{"compound": "R8 Ge", "space_group": "R-3", "method": "Tersoff (force field)", "cell volume per atom [A^3/atom]": 20.9, "experiment": "Ge (Fd-3m): volume 22.63 Å³/atom (diffraction)"}
{"compound": "aluminium nitride", "system": "-2% strain applied along the [0001] axis", "method": "DFT-PBEsol", "cell volume per atom [A^3/atom]": 10.5, "experiment": "unstrained AlN (P63mc): volume 10.43 Å³/atom (diffraction)"}
{"compound": "HfSiN2O", "space_group": "P21", "method": "MACE-MPA-0 (machine-learned potential)", "cell volume per atom [A^3/atom]": 15.6}
{"compound": "NbVTl6O8", "space_group": "No. 38", "method": "PET-OMAD-S (machine-learned potential)", "cell volume per atom [A^3/atom]": 19.3}
{"compound": "BiFeRu2", "space_group": "No. 225", "method": "SevenNet-l3i5 (machine-learned potential)", "cell volume per atom [A^3/atom]": 16.0}
{"compound": "ordered Ge0.5Si0.5AlO3", "space_group": "No. 187", "system": "under 3 GPa pressure", "method": "DFT-PBE", "cell volume per atom [A^3/atom]": 10.5}
{"compound": "ordered CdS0.5Se0.5", "space_group": "No. 24", "method": "DFT-PBEsol", "cell volume per atom [A^3/atom]": 26.5}
{"compound": "Mo4CrTaN6", "space_group": "No. 156", "method": "DFT-PBE", "cell volume per atom [A^3/atom]": 10.0}
{"compound": "B1 rubidium fluoride", "method": "DFT-PBE", "cell volume per atom [A^3/atom]": 23.7, "experiment": "volume 22.43 Å³/atom (diffraction)"}
{"compound": "ordered In0.75Ga0.25N", "space_group": "No. 156", "system": "biaxial ε_∥ = +2.4%, (10-10) plane", "method": "vdW-DF-cx", "cell volume per atom [A^3/atom]": 15.3}
{"compound": "cubic strontium titanium trioxide", "system": "-3% strain applied along the [001] axis", "method": "DFT-PBEsol", "cell volume per atom [A^3/atom]": 11.6, "experiment": "unstrained SrTiO3 (Pm-3m): volume 11.85 Å³/atom (diffraction)"}
{"compound": "ordered HgS0.5Se0.5", "space_group": "No. 115", "system": "biaxial ε_∥ = +0.5%, (001) plane", "method": "Stillinger-Weber (force field)", "cell volume per atom [A^3/atom]": 26.7}